crystal & space group & system & functional & remark & highest-frequency Γ mode without LO–TO splitting [cm^-1] & measured \\
\hline
Lu2RhNi & P4/mmm & - & PBEsol & without LO-TO splitting & 151 & - \\
BaCa4Cd & P4/mmm & (001)-plane biaxial strain: -3% & AM05 & without LO-TO splitting & 165 & - \\
SrIn5 & P6/mmm & +3.38% shear deformation between [11-20] and [0001] & PET-MAD-S 1.6 (machine-learned potential) & without LO-TO splitting & 134 & - \\
coloradoite (HgTe) & - & (001) biaxial strain, ε_∥ = +2.4%, ε_⊥ = 0 & PET-MAD-S 1.6+D3(BJ) (machine-learned potential) & without LO-TO splitting & 95 & HgTe (zinc blende, F-43m): highest zone-centre phonon = 116 cm⁻¹ (film, 1.5 K, resonant Raman scattering) \\
BaScPdCd & R3m & - & MACE-MPA-0 (machine-learned potential) & without LO-TO splitting & 149 & - \\
ordered HgSi0.5Ge0.5P0.5As1.5 & P1 & - & PET-OMat-S (machine-learned potential) & without LO-TO splitting & 406 & - \\
B19 MoIr & Pmma & (001)-plane biaxial strain: -1% & HSE06 & without LO-TO splitting & 228 & - \\
NaBaBO3 & C2/m & - & r2SCAN & without LO-TO splitting & 1230 & - \\
HfRu4Pt & F-43m & - & r2SCAN & without LO-TO splitting & 313 & - \\
ordered Tl2Sb0.5P0.5Bi & I-4 & constrained to the In4SbPBi2 lattice & MACE-MPA-0 (machine-learned potential) & without LO-TO splitting & 256 & - \\
rock-salt GaTe & Fm-3m & +4.5% shear deformation between [001] and [110] & r2SCAN & without LO-TO splitting & 80 & unstrained GaTe (monoclinic, C2/m): highest zone-centre phonon = 283.8 cm⁻¹ (angle-resolved polarized Raman) \\
MgSc2In & P4/mmm & - & PET-OMat-S (machine-learned potential) & without LO-TO splitting & 257 & - \\